First-principles data

r2SCAN+SOC run on V9Se8 (P1) finished: average DOS within approximately ±0.4 eV of the Fermi level = 0.609 states/eV per atom
PBEsol+D3(BJ) run on Ge5Si7C4 (Pm), uniaxially strained by +2% along [001] finished: average DOS within approximately ±0.4 eV of the Fermi level = 0.106 states/eV per atom
DFT-PBEsol run on In2PAs (P-3m1), P-3m1 chemical order, 25% hetero-pairs finished: average DOS within approximately ±0.4 eV of the Fermi level = 0.396 states/eV per atom, energy measured from that of the P-3m1 ordering with an unlike-pair fraction of 12% = -1.033 meV/atom
DFT-r2SCAN run on Hf5MoC4N2 (C2/m) finished: average DOS within approximately ±0.4 eV of the Fermi level = 0.244 states/eV per atom
DFT-PBEsol run on AuSn2Sb3 (Cc) finished: average DOS within approximately ±0.4 eV of the Fermi level = 0.201 states/eV per atom
DFT-r2SCAN run on UAu2 (Cmmm), biaxial ε_∥ = +2%, (001) plane finished: average DOS within approximately ±0.4 eV of the Fermi level = 0.875 states/eV per atom, max. atomic spin moment m_s = 2.713 Bohr magnetons, E_strain = 12.67 meV/atom, mean in-plane normal stress in the tension-positive convention = 4.790 GPa [experiment: unstrained UAu2 (P6/mmm): ordered moment 1 μB (for U, 2 K, magnetometry and neutron diffraction)]
DFT-r2SCAN run on RbMnC3N3 (Fm-3m) finished: average DOS within approximately ±0.4 eV of the Fermi level = 0.212 states/eV per atom, spin polarisation near the Fermi level = -100 %, max. atomic spin moment m_s = 1.484 Bohr magnetons
revTPSS run on Na3Ag3Zn2NiO6 (P31m) (remark: doubtful: the average over energy may be far from the value at the Fermi level itself, and can even change the other way) finished: average DOS within approximately ±0.4 eV of the Fermi level = 0.294 states/eV per atom
rMS-RPBEl run on Ru3Ag2Co7 (P3m1) finished: average DOS within approximately ±0.4 eV of the Fermi level = 0.885 states/eV per atom, spin polarisation near the Fermi level = -32.99 %, max. atomic spin moment m_s = 1.860 Bohr magnetons
DFT-r2SCAN run on Sr2HfNiO6 (P4/mmm), P4/mmm chemical order, 33% hetero-pairs finished: average DOS within approximately ±0.4 eV of the Fermi level = 0.521 states/eV per atom, max. atomic spin moment m_s = 0.696 Bohr magnetons, spin polarisation near the Fermi level = 18.51 %
DFT-HSE06 run on TaNb2WC4 (R-3m), R-3m chemical order, 20% hetero-pairs finished: average DOS within approximately ±0.4 eV of the Fermi level = 0.302 states/eV per atom
mBEEF run on Ca3Cu3Ga6Sn2Si (C2), at 6 GPa finished: average DOS within approximately ±0.4 eV of the Fermi level = 0.215 states/eV per atom
DFT-PBEsol run on Nb4Pd4Si3Ge (Pm), uniaxial [010] strain of -3.6%, laterally clamped finished: average DOS within approximately ±0.4 eV of the Fermi level = 0.545 states/eV per atom, E_strain = 18.19 meV/atom, applied uniaxial stress (σ > 0 for tension) = -11.05 GPa
MS2 run on Mo2WCo5Ni4 (Pmm2), at 6 GPa finished: average DOS within approximately ±0.4 eV of the Fermi level = 1.141 states/eV per atom
DFT (LDA) run on In3B3N4P2 (Amm2), cell parameters taken from In3B3N4As2 finished: average DOS within approximately ±0.4 eV of the Fermi level = 0.202 states/eV per atom
DFT-r2SCAN run on Cu2CdSnS3Se (Cc) finished: average DOS within approximately ±0.4 eV of the Fermi level = 0.307 states/eV per atom, energy measured from that of the Cm ordering with an unlike-pair fraction of 67% = 84.12 meV/atom